- Lu4Ti3O12 in R-3, (0001) biaxial strain, ε = -3%: DFT (LDA) calculated bandgap energy 3.06 eV
- AuS2 in Fmmm: DFT (LDA) (remark: doubtful: it relaxed to a cell whose proportions differ from the given one's by over 8%) DOS within ~0.2 eV of E_F 1.043 states/eV per atom, mean Fermi velocity ⟨v_F⟩ 2.939 10⁵ m/s
- InAlS3 in R-3c: mBJ direction-averaged hole mass m_h (harmonic mean) 0.502 mₑ
- HfNbCSi in R3m: DFT-PBE formation energy per atom -0.58 eV per atom
- K6Cl5Br in Cmmm: DFT-PBEsol (remark: doubtful) direction-averaged hole mass m_h (harmonic mean) 1.174 mₑ
- LiAuS2 in P1: DFT-PBEsol (remark: doubtful: it includes the strain energy of another functional's geometry) ΔE relative to the C2/c configuration 35.74 meV/atom
- rock-salt SnSe: DFT-r2SCAN Hill-averaged shear modulus G_H 32.33 GPa, Hill Young's modulus E_H 80.84 GPa, elastic modulus C11 137.6 GPa, elastic modulus C12 12.12 GPa, elastic modulus C44 20.04 GPa, Voigt-Reuss-Hill Poisson ratio ν_VRH 0.250 [experimental value: SnSe (Pnma): shear modulus 9.7 GPa (ultrasonic pulse echo); SnSe (α, Pnma): Young's modulus 39 GPa, Poisson's ratio 0.22]
- Al2PSb in R3m, +2% biaxial strain in the (0001) plane: DFT-PBE average volume per atom 26.0 A^3/atom
- ScAl3N4 in Pm-3m: DFT-PBE formation energy per atom -1.44 eV per atom
- InAl2Bi3 in P3m1: DFT-PBEsol average volume per atom 33.9 A^3/atom
- Ca2TiPbO6 in P4/mmm: DFT-r2SCAN lowest zone-center optical phonon frequency (negative if imaginary) -209.8 1/cm
- Heusler Cu2NiSn: DFT-PBEsol average volume per atom 13.4 A^3/atom [experimental value: volume 13.26 Å³/atom (diffraction)]
- GeSi2C2Sn in Cm, (100) biaxial strain, ε = +1.5%: DFT-PBEsol average volume per atom 15.5 A^3/atom
- CuSbBr4 in P2/m, under an applied pressure of 1 GPa: PET-OMAD-S (machine-learned potential) average volume per atom 26.7 A^3/atom
- BaCaVO4 in I4mm, using the SrCaVO4 cell parameters: r²SCAN+rVV10 DOS within ~0.2 eV of E_F 0.285 states/eV per atom, spin polarization P close to the Fermi level 85.78 %, maximum atom-resolved spin moment 0.872 Bohr magnetons
- YScMn2O6 in P-3m1: DFT-r2SCAN DOS within ~0.2 eV of E_F 0.055 states/eV per atom, spin polarization P close to the Fermi level 100 %, maximum atom-resolved spin moment 3.728 Bohr magnetons
- CoCu in P63/mmc: MEAM (force field) K_0 197 GPa
- V3Al2N in P4132: DFT-r2SCAN DOS within ~0.4 eV of E_F 0.548 states/eV per atom
- Bi2S3, nanosheet, using the Bi2Se3 cell parameters: DFT-PBEsol VBM depth below vacuum 5.86 eV
- SbNbS4 in I-4: PBE+D3(BJ) formation energy per atom -0.46 eV per atom
- Ti2IrCo2Al in Amm2, (100) biaxial strain, ε = +1.5%: DFT-PBE DOS within ~0.2 eV of E_F 0.736 states/eV per atom
- PtIn2 in Fm-3m: DFT-PBE elastic modulus C44 28.83 GPa, Voigt-Reuss-Hill Poisson ratio ν_VRH 0.361, longitudinal sound velocity v_l (polycrystalline) 3.499 km s⁻¹, transverse elastic wave velocity in the polycrystal 1.631 km s⁻¹, Debye temperature derived from elastic moduli 193.2 K
- Co10NiPd in P3m1: PET-OMat-S (machine-learned potential) elastic modulus C44 74.50 GPa, Voigt-Reuss-Hill Poisson ratio ν_VRH 0.265, longitudinal sound velocity v_l (polycrystalline) 5.501 km s⁻¹, transverse elastic wave velocity in the polycrystal 3.111 km s⁻¹, Debye temperature derived from elastic moduli 459.4 K
- ilmenite-type MgGeO3 in R-3, on the lattice of MgCoO3: SevenNet-0 (machine-learned potential) K_0 200 GPa [experimental value: MgGeO3 (R-3): bulk modulus 180 GPa (single crystal, high-pressure single-crystal X-ray diffraction)]
- HfTiS4, nanosheet, biaxial strain ε_∥ = +2%: DFT-PBEsol VBM depth below vacuum 6.27 eV
- InSc2AlN4 in P-4m2, -2.25% uniaxial strain along [100]: RPBE calculated bandgap energy 1.70 eV
- HfZrTaSe6, nanosheet: DFT-PBEsol lattice constant a 3.613 Å, length of lattice vector b 18.82 Å, mean nearest-neighbor separation 2.616 Å, vertical height h between the lowest and highest atoms 3.255 Å, min. Ta–1NN distance 2.580 Å, longest Ta bond length in the first coordination shell 2.601 Å
- In3TeSeS in Cm, under an applied pressure of 1.5 GPa: DFT (LDA) (remark: doubtful: the gap is so narrow that the bands may be inverted) direction-averaged hole mass m_h (harmonic mean) 0.172 mₑ
- pyrochlore AgTaO3, (110) biaxial strain, ε = +2.4%: DFT-PBE calculated bandgap energy 0.85 eV
- Si3GeSn2 in Imm2, (001) biaxial strain, ε = -2%: DFT (LDA) DOS within ~0.2 eV of E_F 0.086 states/eV per atom, strain energy 7.900 meV/atom, mean in-plane normal stress in the tension-positive convention -2.666 GPa
- Hf2TaNbC4 in C2/m: DFT-PBEsol formation energy per atom -0.88 eV per atom
- Ga2AlP3 in I-4m2, +1.5% biaxial strain in the (001) plane: GW (G0W0 from PBE) calculated direct band gap 2.216 eV